Computed values

At the GGA-PBEsol level, L10 PdCd shows a C13 of 129.7 GPa, a C33 of 165.3 GPa, a C44 of 78.26 GPa, a Poisson's ratio νH in the Hill approximation of 0.352, an isotropic aggregate VP of 4.270 km s⁻¹ and a transverse elastic wave velocity in the polycrystal of 2.040 km s⁻¹.
At the PET-OMAD-S (machine-learned potential) level, NbWMo2 [Cmmm] shows an arithmetic mean of the Voigt and Reuss shear moduli of 85.85 GPa, a Young's modulus E in the Hill approximation of 229.9 GPa, a Poisson's ratio νH in the Hill approximation of 0.339, an isotropic aggregate VP of 5.369 km s⁻¹, a transverse elastic wave velocity in the polycrystal of 2.650 km s⁻¹ and a θD^el of 352.1 K.
At the GW (G₀W₀@PBE) level, rock-salt AgCl (P21/m symmetry prior to optimization) shows a calculated E_gap of 2.29 eV. Measurements on AgCl (Fm-3m) find a band gap of 3.3 eV (rock-salt, indirect).
According to GGA-PBEsol, Ta3Sn [Pm-3n, #223] has a ρ of 15.08 g cm⁻³, an average nearest-neighbor distance ⟨dNN⟩ of 2.708 Å, a unit-cell parameter a of 5.262 Å and an average of the 12 shortest interatomic distances from the Sn site of 2.941 Å. Experiment gives Ta3Sn (Pm-3n) a = 5.276 Å (diffraction).
At the GGA-PBEsol level, Si5Sn [R32] shows a ρλ along the c-axis of 5.485 10⁻¹⁶ Ω m².
According to DFT-LDA, B2 CoAl [Pm-3m, #221] (P = 12 GPa) has a DOS within ~0.2 eV of EF of 0.346 states/eV per atom and an average electron speed at the Fermi level of 3.290 10⁵ m/s.
According to GGA-PBEsol, Ga2InN3 [P3m1, #156] has a ρ of 6.465 g cm⁻³, an average nearest-neighbor distance ⟨dNN⟩ of 1.969 Å, a unit-cell parameter a of 3.289 Å, a lattice parameter c of 8.125 Å and an average of the 4 shortest interatomic distances from the In site of 2.105 Å.
At the DFT-LDA level, Mg4TeSe3 [Cm, #8] (remark: doubtful) shows a reciprocal of the direction-averaged inverse hole effective mass of 0.542 m_e.
At the r2SCAN meta-GGA level, Ir shows a DOS within ~0.2 eV of EF of 0.896 states/eV per atom and an average electron speed at the Fermi level of 8.061 10⁵ m/s.
According to PET-OMAD-S (machine-learned potential), RbAg3Cl4 [Pm-3m, #221] has a bulk modulus of 35 GPa.
According to Vashishta (force field), beta-cristobalite SiO2 [I-42d] (-1% uniaxial strain along [001]) has a total energy per atom referenced to zero strain of 0.210 meV atom⁻¹ and a tension-positive uniaxial stress of -0.459 GPa.
According to PBEsol on HSE06 bands + SOC, InB2N2P [I-4m2, #119] has an electron mobility averaged over all directions at room temperature of 260.0 cm2/V·s, an ab-plane electron mobility μe at room temperature of 278.8 cm2/V·s, an electron mobility (∥ c, 300 K) of 222.4 cm2/V·s, an orientation-averaged mobility of holes at room temperature of 147.3 cm2/V·s, a hole mobility in the ab plane at room temperature of 181.5 cm2/V·s and a c-axis hole mobility at room temperature of 78.96 cm2/V·s.
At the r2SCAN meta-GGA level, TaW2 [I4/mmm, #139] shows a C13 of 185.0 GPa, a C33 of 443.8 GPa, a C44 of 115.5 GPa, a Drude ħω_p (rms average over x, y and z) of 6.611 eV, an ωp (basal plane) of 6.829 eV and an intraband plasma energy for polarisation parallel to the c axis of 6.153 eV.
At the PET-OMAD-S (machine-learned potential) level, rock-salt KI shows an isotropic aggregate VP of 2.464 km s⁻¹, a transverse elastic wave velocity in the polycrystal of 1.300 km s⁻¹ and a θD^el of 123.5 K. In the lab, KI (Fm-3m) shows a longitudinal speed of sound of 2.54 km/s (rock salt, single crystal, 298 K, Hill average of single-crystal constants, ultrasonic pulse), a transverse speed of sound of 1.375 km/s (rock salt, single crystal, 300 K, Hill average of single-crystal constants, ultrasonic pulse) and a Debye temperature of 132 K (limit as T approaches 0 K).
At the r2SCAN meta-GGA level, HfCl2 [Fm-3m] shows a mean atomic volume of 19.9 Å^3/atom.
At the GGA-PBEsol level, iron pyrite (FeS2) shows a mean atomic volume of 12.6 Å^3/atom. Experimentally, FeS2 (Pa-3) has a volume of 13.25 Å³/atom (295 K, diffraction).
According to GGA-PBE, Li3Sb [Fm-3m, #225] (uniaxial strain ε = -1.6% along [110]) (remark: doubtful: the result may have an error that comes from the set-up or the analysis) has an electron band mass of 0.37 m_e.
At the HSE06@PBE level, AlBNP [P3m1, #156] (+2.4% (0001) biaxial strain) shows a calculated E_gap of 2.03 eV.
According to GGA-PBEsol, InGaN2 [P-4m2, #115] has an E_f of -0.27 eV/atom.
At the PET-OMAD-S (machine-learned potential) level, NbP2 [C2/m] shows an E_f of -0.79 eV/atom.
At the WC level, wurtzite CdS shows a calculated smallest valence-to-conduction band gap at the same k-point of 1.052 eV. In the lab, it shows a band gap of 2.45 eV (wurtzite).
According to PET-OMat-S+D3(BJ) (machine-learned potential), ZnO [F-43m, #216] (P = 5 GPa) has a mean atomic volume of 11.7 Å^3/atom. Experiment gives ZnO (P63mc) at ambient pressure a volume of 11.90 Å³/atom (298 K, diffraction).
According to GGA-PBE, L12 AuCu3 [Pm-3m] has a mean atomic volume of 13.5 Å^3/atom. In the lab, it shows a volume of 13.08 Å³/atom (diffraction).
According to GGA-PBEsol, β-LiAl (-1% (001) biaxial strain) has an e-ph resistivity at room temperature (I ∥ ab) of 34.47 μΩ cm, a phonon-limited electrical resistivity ρc at room temperature of 29.71 μΩ cm, an electron-phonon coupling strength λ of 0.274 and a conduction-electron mean free path at room temperature of 12.58 nm. Experiment gives unstrained LiAl (Fd-3m) a resistivity of 27 μΩ cm (295 K). Experiment gives unstrained LiAl (NaTl type, Fd-3m) a resistivity of 10 μΩ cm (approximate value).